Calculated properties

As measured, MgB2 (P6/mmm) has a volume of 9.68 Å³/atom (diffraction). When hexagonal magnesium diboride is calculated with r2SCAN, the volume is 9.5 Å³/atom.
When AgBiSe2 (silver bismuth selenide) (space group R-3m) (at the lattice parameters of AgBiS2) is calculated with PBEsol, the mean distance to the nearest neighbour is 2.729 Å and the mean distance from the Se site to its 6 nearest neighbours is 2.773 Å.